Computed values

| Crystal | Symmetry | Case | Theory | Remark | Result | lab value |
|---|---|---|---|---|---|---|
| nonacobalt octasulfide | I4/mmm | P dopant on a S site (4-fold site), 1-in-16 replacement | PBE | - | substitution energy E_sub 0.43 eV | - |
| β-cobalt | - | - | PBE | - | density of states N(E) averaged over approximately EF ± 0.2 eV 1.126 states/eV per atom; mean magnitude of the group velocity on the Fermi surface 3.823 10⁵ m/s; spin polarisation of the electronic states near the Fermi level -73.39 %; highest spin magnetic moment among all atomic sites 1.681 Bohr magnetons | Co (cubic close-packed (fcc), nanocrystalline, Fm-3m): ordered moment 1.8 μB (film, 21.6 nm, for Co, 300 K, SQUID magnetometry) |
| MnFeNi2 | Pmmm | (110) surface, 6.0 Å film | PBEsol | not the ground state | net magnetization 1.80 μ_B/atom | - |
| ordered Zn0.5Cd0.5SnAsP | P1 | - | PBEsol | - | B0 63 GPa | - |
| iron palladium | R-3m | Ag dopant on a Pd site, dopant: Ag, 6.25% | PBE | - | density of states N(E) averaged over approximately EF ± 0.4 eV 0.953 states/eV per atom; spin polarisation of the electronic states near the Fermi level -67.09 %; cell spin magnetic moment 51.08 Bohr magnetons; highest spin magnetic moment among all atomic sites 2.965 Bohr magnetons | - |
| AlInO3 | R3c | - | PBEsol | - | cell volume per atom 10.2 Å³/atom | - |
| Te2Se | P1 | Sb substituting for Te, 1 in 18 | PBEsol | - | calculated energy of the lowest unoccupied state relative to the highest occupied state 0.000 eV | - |
| strontium hydride | Fm-3m | (111) surface plane, d_slab = 6.8 Å | PBEsol | - | calculated Eg 1.94 eV | - |